crystal & symmetry & functional & cell volume per atom [Å^3/atom] & experiment \\
\hline
Ga4Bi3Sb & P-43m & LDA & 30.4 & - \\
SnPdSe₄ & P2/m & r2SCAN+D3(BJ) & 23.0 & - \\
Pt₃Cs₂S₄ & Fmmm & TM & 26.0 & volume 26.22 Å³/atom (diffraction) \\
HgCdSeTe & R3m & r2SCAN & 32.3 & - \\